Simulation summary

Q: What does B3LYP give for Ba2 O8 V2 Zn1 (P21/c, no. 14) (structure from r2SCAN relaxation)?
A: The computed band gap is 5.41 eV.

In experiments on Na2 S6 Sn2 Zn1 (Fdd2), the band gap is 2.71 eV (orthorhombic).
Task: estimate the hybrid DFT (HSE06) result for Na2 S6 Sn2 Zn1 (Fdd2, no. 43).
Answer: computed band gap 2.89 eV

As measured, TiS3 (P21/m) has a band gap of 1.3 eV.
Task: estimate the HSE06+D3 result for TiS3 (P21/m).
Answer: computed band gap 1.06 eV

In experiments on Cl1 Nb1 O8 Pb2 Se2 (monoclinic), the band gap is 3.67 eV.
Q: What does r²SCAN, corrected for spin-orbit coupling give for Cl1 Nb1 O8 Pb2 Se2 (P21, no. 4)?
A: The computed band gap is 2.76 eV.

In the lab, Br9 Rb3 Sb2 (P-3m1) shows an optical gap of 2.48 eV.
Q: What does DD-r²SCANH with spin-orbit coupling give for Br9 Rb3 Sb2 (P-3m1, no. 164) (geometry from r2SCAN plus rVV10 nonlocal correlation)?
A: The computed band gap is 2.87 eV.

In experiments on Na1 S2 Yb1 (R-3m), the optical gap is 2.7 eV (roughly, at an unstated temperature, by optical absorption).
Task: estimate the r²SCANh result for Na1 S2 Yb1 (R-3m, no. 166).
Answer: computed band gap 1.12 eV

Task: estimate the revPBE result for Er1 O4 V1 (I41/amd, no. 141) (remark: 4f levels left out).
Answer: computed band gap 2.91 eV

Measurements on Br1 Cd1 Hg1 S1 (orthorhombic) find a band gap of 2.41 eV.
Q: What does DFT (LDA) give for Br1 Cd1 Hg1 S1 (Cmmm, no. 65)?
A: The computed band gap is 0.00 eV.

Experiment gives CaTaO2N (alloy, Pnma) a band gap of 2.6 eV.
Q: What does evGW0 give for CaTaO2N (Pmc21) (on the r2SCAN structure)?
A: The computed band gap is 3.06 eV.

As measured, Hg1 O4 S1 (Pmn21) has a band gap of 4.13 eV (298 K, UV-Vis-NIR transmittance).
Task: estimate the DFT-PBEsol result for Hg1 O4 S1 (Pmn21, no. 31).
Answer: computed band gap 1.47 eV

Task: estimate the hybrid DFT (HSE06) result for Bi2 I4 O13 (P212121, no. 19) (structure from r2SCAN relaxation).
Answer: computed band gap 4.43 eV

Task: estimate the vdW-DF3-opt2 result for Cs2 I6 Sn1 (Fm-3m, no. 225).
Answer: computed band gap 0.00 eV

Q: What does BEEF-vdW give for Ba1 Mn2 P2 (I4/mmm, no. 139)?
A: The computed band gap is 0.17 eV.

Task: estimate the hybrid DFT (HSE06) result for N2 O6 Sr1 (Pa-3, no. 205).
Answer: computed band gap 5.98 eV

Task: estimate the SCAN result for H3 O4 P1 (P21/c, no. 14).
Answer: computed band gap 6.64 eV

Experiment gives TlS (I4/mcm) a band gap of 0.9 eV.
Task: estimate the QSGW with the vertex result for tetragonal TlS (I4/mcm, no. 140) (geometry from r2SCAN plus rVV10 nonlocal correlation).
Answer: computed band gap 1.48 eV

In the lab, CdS (F-43m) shows a band gap of 2.42 eV (sphalerite, 298 K).
Task: estimate the BLYP result for zinc-blende CdS (F-43m).
Answer: computed band gap 0.84 eV

Task: estimate the PBE0 result for cubic EuF2.
Answer: computed band gap 3.34 eV

Task: estimate the B3LYP result for monticellite (CaMgSiO4).
Answer: computed band gap 6.78 eV

As measured, Ba1 Cu1 F1 Te1 (P4/nmm) has a band gap of 2.3 eV.
Task: estimate the HSE06 with spin-orbit coupling result for Ba1 Cu1 F1 Te1 (P4/nmm, no. 129) (structure from r2SCAN relaxation).
Answer: computed band gap 1.72 eV

Task: estimate the rev-vdW-DF2 result for K2WO4 (C2/m).
Answer: computed band gap 4.54 eV

When Ba5 In4 S7 Te4 (Imm2) is measured, the band gap is 2.13 eV (optical absorption edge).
Q: What does PBE0 give for Ba5 In4 S7 Te4 (Imm2, no. 44) (geometry from r2SCAN plus rVV10 nonlocal correlation)?
A: The computed band gap is 2.70 eV.

As measured, Li2CdGeS4 (Pmn21) has a band gap of 3.15 eV.
Q: What does DD-r²SCANH with spin-orbit coupling give for Li2CdGeS4 (Pmn21) (on the r2SCAN structure)?
A: The computed band gap is 4.21 eV.

Experimentally, Sb2O3 (Fd-3m) has a band gap of 4.2 eV (senarmontite).
Task: estimate the HSEsol result for senarmontite (Sb2O3).
Answer: computed band gap 4.14 eV

Q: What does hybrid DFT (HSE06) give for Ga3 Ge2 Nd3 O10 S3 (P-62c, no. 190) (remark: 4f levels left out)?
A: The computed band gap is 4.61 eV.

In the lab, Tl2Hg3Se4 (C2/c) shows an optical gap of 1.57 eV (at an unstated temperature).
Q: What does HISS give for Tl2Hg3Se4 (C2/c) (on the r2SCAN+rVV10 structure)?
A: The computed band gap is 2.07 eV.

Measurements on B4C (R-3m) find a band gap of 2.1 eV (rhombohedral, 298 K, listed as direct).
Task: estimate the QSGW result for rhombohedral B4C (structure from r2SCAN relaxation).
Answer: computed band gap 2.93 eV

Task: estimate the PBE+U result for orthorhombic Ruddlesden–Popper La4Ni3O10 (Cmce, no. 64).
Answer: computed band gap 0.00 eV

Q: What does G₀W₀@r²SCAN give for β-SrCN2 (structure from r2SCAN relaxation)?
A: The computed band gap is 5.51 eV.

Experimentally, TiTe2 (P-3m1) has a band gap of 0 eV (metallic, no gap).
Task: estimate the PBE0 result for CdI2-type TiTe2.
Answer: computed band gap 0.00 eV

In experiments on O6 Rb1 Sc1 Se2 (P63mc), the optical gap is 4.9 eV (298 K, UV-vis diffuse reflectance).
Q: What does hybrid DFT (HSE06) give for O6 Rb1 Sc1 Se2 (P63mc, no. 186) (structure from r2SCAN relaxation)?
A: The computed band gap is 5.93 eV.

Q: What does hybrid DFT (HSE06) give for Cs1 Te3 Tm1 Zn1 (Cmcm, no. 63) (geometry from r2SCAN plus rVV10 nonlocal correlation) (remark: 4f levels left out)?
A: The computed band gap is 2.06 eV.